DFT results

rock-salt gallium monophosphide by GFN1-xTB (tight binding) => energy relative to the zinc blende structure 350.0 meV/atom
Pb3Hf2S7 (space group I4/mmm) by LDA => hole mass (harmonic mean over directions) 0.863 m_e
Ga₄Te₂SeS (space group #156) by PBEsol+D3(BJ) (remark: doubtful: the gap is so narrow that the bands may be inverted) => hole mass (harmonic mean over directions) 0.211 m_e
BaSrZrSnO6 (space group F-43m), -2% biaxial strain in the (001) plane by LDA => volume 13.2 Å³/atom
Na6SbPTe8 (space group Amm2) by PBE => volume 32.1 Å³/atom
elemental rhodium by rSCAN => bulk modulus 283 GPa [expt.: bulk modulus 270.4 GPa (measurement temperature between 1 and 300 K)]
cubic boron monophosphide, -3% uniaxial deformation along [110], cell otherwise fixed by r²SCAN => energy relative to the unstrained cell 14.65 meV/atom, uniaxial stress, positive in tension -13.61 GPa
PbHgS₂ (space group #160) by HSE06@PBE => calculated smallest direct gap 1.749 eV
copper monoxide (space group #136) by LDA => volume 11.2 Å³/atom [expt.: CuO (C2/c): volume 10.11 Å³/atom (diffraction)]
CuMnSb (space group I-4m2), -1% uniaxial strain along [110] by PET-OMat-S (machine-learned potential) => energy relative to the unstrained cell 0.260 meV/atom, uniaxial stress, positive in tension -0.458 GPa
Li5PS4Cl2 (space group Amm2) by LAK => calculated smallest direct gap 3.535 eV
Co₄C₂AsCl (space group #187) by PET-OMat-S (machine-learned potential) => lowest optical phonon at the zone centre (negative if imaginary) -42.72 cm⁻¹
Fe₂CoNi (space group #123), -1.5% equibiaxial strain in (001) by MEAM (force field) => energy relative to the unstrained cell 1.509 meV/atom, mean in-plane stress, positive in tension -1.278 GPa
Ga₂YN₃ (space group #71), lattice parameters set to Sc₂YN₃ values by r²SCAN => calculated band gap 0.44 eV
RuTaO₄ (space group #65) by PBEsol => formation energy -1.98 eV/atom
InNbS4 (space group R-3m) by PET-OMat-S (machine-learned potential) => volume 21.0 Å³/atom
Ge₅SiN₈ (space group #6) by PBEsol => lattice constant a 7.973 Å, lattice constant b 3.054 Å, lattice constant c 7.988 Å, density 4.955 g/cm³, mean distance to the nearest neighbour 1.807 Å, β of the conventional cell 119.9 °
NiCo2S4 (space group C2/m) by PBE => calculated band gap 0.00 eV [expt.: NiCo2S4 (spinel, Fd-3m): band gap 0 eV (metallic, no gap)]
IrRhCo₂ (space group #166) by PBEsol => formation energy 0.08 eV/atom
Mo₃WO₈ (space group #10), lattice parameters set to Nb₃WO₈ values by PBEsol => mean distance to the nearest neighbour 1.984 Å, mean distance from the Mo site to its 6 nearest neighbours 2.044 Å
muriate of potash, at 4 GPa by r²SCAN (remark: without LO-TO splitting) => highest zone-center phonon 199 cm-1 [expt.: KCl (Fm-3m) at ambient pressure: highest zone-centre phonon 145.4 cm⁻¹]
Gd₂Ni₃Si₅ (space group #72) by PBE+U => lattice constant a 9.608 Å, lattice constant b 11.22 Å, lattice constant c 5.679 Å
fluorite-type Al2Cu (space group Fm-3m), +1% biaxial strain in the (111) plane, other dimensions held by LDA => density of states within about 0.2 eV of the Fermi level 0.276 states/eV per atom, mean Fermi velocity 11.52 10⁵ m/s, energy relative to the unstrained cell 2.367 meV/atom, mean in-plane stress, positive in tension 2.503 GPa
beta-bismuth orthoniobate by HSE06@PBE => calculated band gap 4.24 eV [expt.: optical gap 3.36 eV (at an unstated temperature, by diffuse reflectance, on a polycrystal)]
MgZn₂O₃ (space group #9), -1.5% [001] uniaxial strain by optB88-vdW => electron effective mass 0.25 m_e
cubic scandium(III) nitride by BLYP (remark: doubtful: the gap is so narrow that the bands may be crossed or inverted) => calculated band gap 0.12 eV [expt.: band gap 0.9 eV]
In₂Ga₂AsSb₃ (space group #8) by PBEsol (remark: without LO-TO splitting) => highest zone-center phonon 229 cm-1
BaGa2 (space group P4/nmm) by r²SCAN => formation energy -0.52 eV/atom
AuCu₂In₃ (space group #164) by PBEsol => density 9.523 g/cm³, mean distance to the nearest neighbour 2.607 Å, lattice constant a 4.196 Å, lattice constant c 15.29 Å, mean distance from the In site to its 6 nearest neighbours 2.739 Å
rutile chromium(IV) oxide, initially in the rutile phase by PBEsol => magnetic moment 0.67 μB/atom [expt.: saturation moment per atom 0.677 μB (extrapolated to 0 K)]
AsGa₂BN₄ (space group #6) by optB88-vdW => hole mass (harmonic mean over directions) 0.880 m_e
In₃P₂Sb (space group #156), -1% equibiaxial strain in (0001) by PBEsol => strain normal to the (0001) plane 0.617 %